{"formula": "Y2ScAlN4", "sg": "R-3m", "xc": "DFT (LDA)", "bulk modulus [GPa]": 205}
{"formula": "CdZnSn2O6", "sg": "R3", "xc": "DFT (PBEsol)", "bulk modulus [GPa]": 148}
{"formula": "YKSi₂O₆", "sg": "I4̄2m, No. 121", "xc": "MACE-MPA-0+D3(BJ) (machine-learned potential)", "bulk modulus [GPa]": 228}
{"formula": "wurtzite InN", "xc": "DFT (PBE)", "bulk modulus [GPa]": 121, "measured": "bulk modulus = 139 GPa (wurtzite, X-ray)"}
{"formula": "GaGe", "sg": "F4̄3m, No. 216", "xc": "MACE-MPA-0 (machine-learned potential)", "bulk modulus [GPa]": 42}
{"formula": "HfSi₂Ge₃", "sg": "Cm, No. 8", "xc": "PET-OMAD-S (machine-learned potential)", "bulk modulus [GPa]": 69}
{"formula": "SrSi2", "sg": "Pnma", "xc": "PET-MAD-S 1.6 (machine-learned potential)", "bulk modulus [GPa]": 40, "measured": "SrSi2 (SrSi2 type, P4332): bulk modulus = 50.3 GPa"}
{"formula": "Ti3Ag", "sg": "Pm-3m", "xc": "DFT (PBEsol)", "bulk modulus [GPa]": 126}
{"formula": "NbTaC₂", "sg": "Pmm2, No. 25", "xc": "PET-OMAD-S (machine-learned potential)", "bulk modulus [GPa]": 263}
{"formula": "PtCoGeSi", "sg": "P2₁, No. 4", "xc": "PET-OMat-S (machine-learned potential)", "bulk modulus [GPa]": 162}
{"formula": "ZnSiS₃", "sg": "R3c, No. 161", "xc": "PET-OMat-S (machine-learned potential)", "bulk modulus [GPa]": 83}
{"formula": "beta′-ZnAg", "sg": "Pm-3m", "xc": "PET-OMat-S (machine-learned potential)", "bulk modulus [GPa]": 86}
{"formula": "Y2Sc3N5", "sg": "R-3m", "xc": "PET-OMat-S (machine-learned potential)", "bulk modulus [GPa]": 174}
{"formula": "InAlPBi", "sg": "Pmm2, No. 25", "xc": "PET-MAD-S 1.6 (machine-learned potential)", "bulk modulus [GPa]": 54}
{"formula": "AlAgTi", "sg": "P3m1, No. 156", "xc": "DFT (r2SCAN)", "bulk modulus [GPa]": 109}
{"formula": "Sr₅Cl₂Br₈", "sg": "P4/n, No. 85", "xc": "PET-OMAD-S (machine-learned potential)", "bulk modulus [GPa]": 29}
{"formula": "Ta2V2CN3", "sg": "P-6m2", "xc": "PET-OMAD-S (machine-learned potential)", "bulk modulus [GPa]": 314}
{"formula": "cubic GaSb", "xc": "PBEsol+D3(BJ)", "bulk modulus [GPa]": 56, "measured": "bulk modulus = 57 GPa"}
{"formula": "BAl3P2As2", "sg": "P3m1", "xc": "optB88-vdW", "bulk modulus [GPa]": 82}
{"formula": "HfZr4S10", "sg": "R-3m", "xc": "MACE-MPA-0 (machine-learned potential)", "bulk modulus [GPa]": 86}
{"formula": "InScN₂", "sg": "P3m1, No. 156", "xc": "DFT (PBE)", "bulk modulus [GPa]": 129}
{"formula": "cubic perovskite CdCsBr₃", "xc": "DFT (r2SCAN)", "bulk modulus [GPa]": 29}
{"formula": "cubic perovskite GeTiO₃", "xc": "DFT (r2SCAN)", "bulk modulus [GPa]": 200}
{"formula": "Zn₃SSeTe", "sg": "P3m1, No. 156", "xc": "DFT (PBE)", "bulk modulus [GPa]": 54}
{"formula": "InAlSb2", "sg": "P3m1", "xc": "PBE+D3(BJ)", "bulk modulus [GPa]": 47}
{"formula": "Ag₂BaS₂", "sg": "P3̄m1, No. 164", "xc": "DFT (r2SCAN)", "bulk modulus [GPa]": 56}
{"formula": "AgCuAl", "sg": "P3m1", "xc": "EAM (force field)", "bulk modulus [GPa]": 120}
{"formula": "MnFePdNi", "sg": "Pmmm", "xc": "PET-OMat-S (machine-learned potential)", "bulk modulus [GPa]": 90}
{"formula": "V₂TaCN₂", "sg": "Amm2, No. 38", "xc": "MACE-MPA-0 (machine-learned potential)", "bulk modulus [GPa]": 329}
{"formula": "Sn", "sg": "I4/mmm", "xc": "PW91", "bulk modulus [GPa]": 34, "measured": "Sn (I41/amd): bulk modulus = 53 GPa"}
{"formula": "TiSi", "sg": "Cmmm, No. 65", "xc": "DFT (PBE)", "bulk modulus [GPa]": 130}
{"formula": "AgRh₃B₄", "sg": "Pmm2, No. 25", "xc": "PET-OMAD-S (machine-learned potential)", "remark": "doubtful: it relaxed to a cell whose proportions differ from the given one's by over 8%", "bulk modulus [GPa]": 247}